Computed values

With DFT-LDA, we obtain for Hf2ZrSiSe8 [Cm] a calculated Eg^dir of 0.621 eV.
Calculations on Pb3ZrTi2O9 [Pmm2] (+2% biaxial strain parallel to (010)) with GLLB-SC yield a calculated Eg^dir of 3.842 eV.
Calculations on ferroelectric orthorhombic zirconium(IV) oxide with r²SCAN0 yield a calculated Eg^dir of 6.767 eV. In experiments on ZrO2 (monoclinic, P21/c), the smallest direct gap is 5.3 eV (electron energy loss spectroscopy).
With DFT (PBE), we obtain for KNaNb2O6 [R3m] (+1.2% shear strain between [0001] and [1-100]) a calculated Eg^dir of 2.455 eV.
With vdW-DF-C09, we obtain for RbLaMoO5 [P4/nmm] (at p = 3 GPa) a calculated Eg^dir of 3.031 eV.
Calculations on Bi3AsO7 [P-1] with mBJ yield a calculated Eg^dir of 3.115 eV.
With PBE0@PBE, we obtain for K2SeBr6 (potassium hexabromoselenate(IV)) [Fm-3m] (-1% biaxial strain parallel to (001)) a calculated Eg^dir of 3.622 eV.
Calculations on In2GaN3 [P3m1] with HSEsol yield a calculated Eg^dir of 1.013 eV.